Simulation summary

- VW [Cmmm]: LDA DOS within ~0.2 eV of E_F 0.847 states/eV per atom, Fermi velocity averaged over the Fermi surface 5.385 10⁵ m/s, isotropically averaged Drude plasma energy 7.599 eV, orientation-averaged ρλ product 5.839 10⁻¹⁶ Ω m²
- HfZrTaNbGe2 [C2/c]: r²SCAN ΔE_f -0.7 eV per atom
- NiAs-type scandium monotelluride [P63/mmc], -2% [1-100] uniaxial strain: AM05 DOS within ~0.2 eV of E_F 0.830 states/eV per atom, Fermi velocity averaged over the Fermi surface 3.052 10⁵ m/s
- MgSnPAs [I212121]: LDA ΔE_f -0.3 eV per atom
- MgAg2ZrSe4 [I-42m]: PBEsol lowest q = 0 optical phonon frequency ν_opt (minus sign if imaginary) 19.16 cm⁻¹
- LuSi2TaO8 [I-4]: PBEsol hole effective mass (harmonic mean over directions) 1.508 m_e, G_Hill 108.2 GPa, Young's modulus (Voigt–Reuss–Hill average) 282.0 GPa, stiffness matrix element C11 439.1 GPa, stiffness matrix element C12 189.7 GPa
- In2S2Te [I41md]: r²SCAN conduction-band effective mass 0.25 m_e
- thallous nitrate [R3m]: HSE06 ΔE_f -0.6 eV per atom [experiment: TlNO3 (Pnma): formation enthalpy = -58.01 kcal/mol (298 K)]
- Cs3TaS2Se2 [Fmm2], +1% biaxial strain in the (001) plane: r²SCAN lowest q = 0 optical phonon frequency ν_opt (minus sign if imaginary) 33.57 cm⁻¹
- Sc5Nb2O12 [C2/m], ε_biax = -0.5% in the (100) plane: HSE06 DOS within ~0.4 eV of E_F 0.048 states/eV per atom, E(ε) − E(0) 0.473 meV/atom, mean biaxial stress (tension positive) -1.338 GPa
- Sc4Ga3N7 [Immm], at the lattice parameters of Sc4In3N7: HISS computed E_gap 2.9 eV
- Sc2Mn3Fe [R-3m]: PBEsol total magnetic moment per atom 0.4 μB/atom
- LuAlO3 [R3c]: r²SCAN calculated density 8.295 g/cm^3, mean nearest-neighbour distance 1.937 Å, a-axis lattice constant 5.215 Å, lattice constant c 12.75 Å, avg. NN distance at the Lu site (6 neighbors) 2.293 Å [experiment: LuAlO3 (perovskite, Pnma): density = 8.34 g/cm³ (single crystal)]
- K2LiSb [R3m]: WC hole effective mass (harmonic mean over directions) 0.334 m_e
- TiAu4 [I4/m]: AM05 (remark: without LO-TO splitting) top zone-centre optical mode 207 cm⁻¹
- ScGe2NbO8 [I-4]: PBEsol volume 10 A^3/atom
- diphosphorus pentaselenide [Fdd2]: PBEsol conduction-band effective mass 0.58 m_e
- A15 V3Au [Pm-3n]: revTPSS DOS within ~0.2 eV of E_F 1.742 states/eV per atom
- Ruddlesden-Popper Ba2ZrO4 [I4/mmm], at 6 GPa: rigid-ion Morse (force field) volume 16 A^3/atom [experiment: Ba2ZrO4 (I4/mmm) at ambient pressure: volume = 17.16 Å³/atom (diffraction)]
- CsNaMg2P2 [P4mm]: PBEsol volume 26 A^3/atom
- BaSn2S3 [I4/mmm]: PBEsol ΔE_f -1.0 eV per atom
- HfRu4Zn2Ge [P4/mmm]: PBEsol ΔE_f -0.3 eV per atom
- PdRh2Ga3 [P4/mmm]: PET-OMat-S (machine-learned potential) G_Hill 47.66 GPa, Young's modulus (Voigt–Reuss–Hill average) 129.9 GPa, stiffness matrix element C11 228.9 GPa, stiffness matrix element C12 108.1 GPa, stiffness matrix element C13 139.3 GPa, stiffness matrix element C33 185.9 GPa
- PbSiC [P-3m1]: r²SCAN DOS within ~0.2 eV of E_F 0.340 states/eV per atom